DFT results

Task: estimate the HSE06 result for SnSiO4 [P2].
Answer: computed minimum direct band gap 4.010 eV

In experiments on unstrained AlN (adamantine, P63mc), the band gap is 6.2 eV (300 K).
Q: What does HSE03 give for AlN (-1% uniaxial strain along [0001])?
A: The computed minimum direct band gap is 5.278 eV.

Task: estimate the r2SCAN result for Sc3AlO6 [Cm, monoclinic] (on the lattice of Ga3AlO6).
Answer: computed minimum direct band gap 2.777 eV

When Si3N4 (γ, spinel, Fd-3m) is measured, the band gap is 5.05 eV (direct).
Q: What does r2SCAN give for beta-Si3N4 (started as P63/m)?
A: The computed minimum direct band gap is 5.178 eV.

In the lab, ZnO (P63mc) shows a band gap of 3.2 eV (wurtzite).
Q: What does PBE give for ZnO?
A: The computed minimum direct band gap is 0.691 eV.

Task: estimate the rev-vdW-DF2 result for ScAlO3 [R3m].
Answer: computed minimum direct band gap 4.405 eV

Task: estimate the r²SCAN+rVV10 result for In2AlAs3 [P3m1, trigonal].
Answer: computed minimum direct band gap 0.728 eV

Q: What does PBE give for Ca3P4 [Fdd2]?
A: The computed minimum direct band gap is 1.039 eV.

Task: estimate the mBJ result for Al3SbAs2 [P3m1, trigonal].
Answer: computed minimum direct band gap 1.313 eV

Q: What does PBE0 give for α-MgH2 [P42/mnm, tetragonal]?
A: The computed minimum direct band gap is 6.451 eV.

Task: estimate the revPBE result for Ba2InNbO6 [P4/mmm, tetragonal].
Answer: computed minimum direct band gap 1.453 eV

Q: What does HSE06 give for Ga3P2As [P3m1, trigonal]?
A: The computed minimum direct band gap is 2.141 eV.

Measurements on CdZn3O4 (alloy, P63mc) find a band gap of 2.46 eV (film, near-band-edge luminescence).
Task: estimate the HSE06 result for CdZn3O4 [Pm, monoclinic] (+1.5% biaxial strain in the (001) plane).
Answer: computed minimum direct band gap 1.824 eV

Task: estimate the HSE06@PBE result for Bi2WO6 [Cmce, orthorhombic].
Answer: computed minimum direct band gap 2.076 eV

Q: What does r2SCAN give for Ba2ScNbO6 [P4/mmm, tetragonal] (at 7.5 GPa)?
A: The computed minimum direct band gap is 0.997 eV.

Q: What does HSE06 give for Sn2SbNbO6 [Amm2, orthorhombic]?
A: The computed minimum direct band gap is 1.988 eV.

Q: What does PBEsol+D3(BJ) give for PbSi2C3 [Imm2, orthorhombic] (+2.4% uniaxial strain along [010])?
A: The computed minimum direct band gap is 0.388 eV.

Q: What does PBEsol0 give for SiC2 [P-3m1, trigonal]?
A: The computed minimum direct band gap is 3.707 eV.

Task: estimate the HSE06@PBE result for AgAlMo2O8 [P2, monoclinic].
Answer: computed minimum direct band gap 2.783 eV

Q: What does HSE06@PBE give for Pb3GeO4 [Cm, monoclinic] (on the lattice of Sn3GeO4)?
A: The computed minimum direct band gap is 2.479 eV.

Q: What does PBE give for B5AlN6 [R3, rhombohedral] (-1% uniaxial strain along [0001])?
A: The computed minimum direct band gap is 5.696 eV.

Task: estimate the PBE result for half-Heusler TiPtSn [F-43m] (+3% biaxial strain in the (001) plane).
Answer: computed minimum direct band gap 1.181 eV

Task: estimate the revPBE result for NiSi3P4 [I-42m] (+3% uniaxial strain along [110]) (remark: doubtful: the gap is so narrow that the bands may be crossed or inverted).
Answer: computed minimum direct band gap 0.291 eV

Q: What does GW (G0W0 from PBE) give for GaAl2Sb3 [P3m1, trigonal] (+1.2% uniaxial strain along [0001])?
A: The computed minimum direct band gap is 0.843 eV.

Q: What does GW (G0W0 from PBE) give for cubic SrF2 (+1% biaxial strain in the (110) plane)?
A: The computed minimum direct band gap is 10.23 eV.

Q: What does r2SCAN give for Hf2SnSiO8 [I-4m2, tetragonal] (+1.2% uniaxial strain along [110])?
A: The computed minimum direct band gap is 4.184 eV.

Task: estimate the r²SCAN+rVV10 result for ScInSe2Te [R3m].
Answer: computed minimum direct band gap 1.559 eV

Q: What does HSE06@PBE give for CsSr2AsI2 [P-6m2, hexagonal]?
A: The computed minimum direct band gap is 1.275 eV.

Experimentally, SiC (F-43m) has a smallest direct gap of 6.0 eV (3C, 298 K).
Task: estimate the AM05 result for zinc blende SiC.
Answer: computed minimum direct band gap 4.426 eV

In the lab, AlP (F-43m) shows a smallest direct gap of 3.62 eV (zincblende, 298 K).
Q: What does GW (G0W0 from PBE) give for B3 AlP?
A: The computed minimum direct band gap is 4.144 eV.

In experiments on LaLuO3 (Pnma), the optical gap is 5.6 eV (at an unstated temperature, on a single crystal).
Task: estimate the PBE result for LaLuO3 [Pnma, orthorhombic] (+1.5% uniaxial strain along [010]).
Answer: computed minimum direct band gap 4.566 eV

Task: estimate the HSE06@PBE result for CsKAs2F12 [P-1, triclinic].
Answer: computed minimum direct band gap 7.843 eV